DFT results

SrAgGe3 (space group I4mm), (100) surface, 6.8 Å film by PBEsol+D3(BJ) (remark: doubtful) => density of states within about 0.2 eV of the Fermi level 0.418 states/eV per atom
MoReS3Se (space group P2/m), two-dimensional structure, 1 layer by r2SCAN+D3(BJ) => density of states within about 0.2 eV of the Fermi level 0.502 states/eV per atom
YPdGa2 (space group Cmcm) by vdW-DF2 => density of states within about 0.2 eV of the Fermi level 0.460 states/eV per atom
Sc4Ga2O, thin (100)-oriented layer, about 8 Å thick (on the ordered crystal's own axes), with Al for the outermost Sc by r2SCAN => density of states within about 0.2 eV of the Fermi level 0.641 states/eV per atom
ordered Sb2Se1.5Te1.5 (space group Immm) by TM => density of states within about 0.2 eV of the Fermi level 0.586 states/eV per atom
Co2AlGe2, thin (0001)-oriented layer, about 9 Å thick (on the ordered crystal's own axes) by SCAN+rVV10 => density of states within about 0.2 eV of the Fermi level 0.388 states/eV per atom
MoSn2O6 (space group P4_2/mnm), (0 0 1) slab, 14.6 Å film by PBEsol => density of states within about 0.2 eV of the Fermi level 0.236 states/eV per atom, spin polarisation near the Fermi level 19.82 %, largest spin moment on one atom 0.886 μB
BaPb3 (space group R-3m), (0001) slab, 22.6 Å film by LDA => density of states within about 0.2 eV of the Fermi level 0.514 states/eV per atom
RuCuZn2 (space group R-3m) by HSEsol (remark: doubtful) => density of states within about 0.2 eV of the Fermi level 0.308 states/eV per atom
BaGa2Ge2 (space group Cmcm) by HSEsol => density of states within about 0.2 eV of the Fermi level 0.102 states/eV per atom
Au6Ag5Sn (space group C2/m), (010) surface, 4.4 Å film by r2SCAN (remark: doubtful) => density of states within about 0.2 eV of the Fermi level 0.376 states/eV per atom
CrGa2Sb2 (space group Ibam) by LDA => density of states within about 0.2 eV of the Fermi level 0.225 states/eV per atom, spin polarisation near the Fermi level 3.73 %, largest spin moment on one atom 1.992 μB [experiment: CrGa2Sb2 (orthorhombic Iba2): ordered moment 1.5 μB (ceramic, for Cr, SQUID magnetometry)]